Simulation summary

Task: estimate the r2SCAN+U, with Yb²⁺ and U = 7 eV result for YbCd2P2 (P-3m1, #164) (U: 7, valence: 2).
Answer: r2SCAN+U energy of the highest occupied 4f state -1.3 eV

Task: estimate the DFT (r2SCAN) result for UNi2B2 (Pmma, #51).
Answer: formation energy per atom -0.4 eV per atom

Task: estimate the hybrid DFT (HSE06) result for AlCmO3 (R-3c, #167).
Answer: computed minimum direct band gap 6.14 eV

Task: estimate the hybrid DFT (HSE06) result for NaF (P63/mmc).
Answer: computed minimum direct band gap 7.66 eV, theoretical density 2.31 g/cm3 and ΔE vs. competing phases 41 meV per atom
When NaF (NaCl structure, Fm-3m) is measured, the band gap is 11.6 eV. When NaF (villiaumite, cubic, Fm-3m) is measured, the density is 2.79 g/cm³.

Task: estimate the r2SCAN+U fit to orders, Monte Carlo result for AgFe2OF5 (Imm2, #44).
Answer: Néel point from a spin-model fit to magnetic orders 440 K

Q: What does DFT (r2SCAN) give for chalcopyrite cadmium germanium diarsenide?
A: The atomic volume is 25 Å^3/atom.

Task: estimate the r2SCAN+rVV10 result for RbCrCl3 (C2/c).
Answer: theoretical density 3.15 g/cm3, ΔE vs. competing phases 16 meV per atom and atomisation energy per atom 3.54 eV per atom

Task: estimate the hybrid DFT (HSE06) result for silver tetrafluoroaurate (AgAuF4) (I4/mcm, #140).
Answer: computed minimum direct band gap 3.54 eV, computed band gap in the presence of spin-orbit coupling 3.45 eV, theoretical density 6.66 g/cm3 and ΔE vs. competing phases -108 meV per atom

Task: estimate the r2SCAN+U result for CrMoF7 (C2/c, #15).
Answer: maximum atomic magnetic moment μ_max 2.39 μB, net magnetization 0.00 T and magnetic energy difference ΔE = E_other − EFM (lowest-energy other order) -10 meV per magnetic atom

Q: What does HSEsol give for chalcopyrite copper aluminium ditelluride?
A: The computed minimum direct band gap is 2.24 eV, the theoretical density is 5.35 g/cm3 and the ΔE vs. competing phases is -70 meV per atom.
In the lab, it shows a band gap of 2.18 eV (single crystal, 80 K, absorption edge from transmission and reflection) and a density of 5.5 g/cm³ (chalcopyrite).

Q: What does r2SCAN+rVV10 give for PbSnS2 (Pmn21, #31)?
A: The net spin moment is 0.0 μB/atom.

Q: What does DFT (r2SCAN) give for dicalcium cuprate (Ca2CuO3) (Pmmm, #47)?
A: The theoretical density is 4.26 g/cm3, the ΔE vs. competing phases is 23 meV per atom and the atomisation energy per atom is 5.16 eV per atom.
Experiment gives Ca2CuO3 (Immm) a density of 4.28 g/cm³ (single crystal, directly measured density).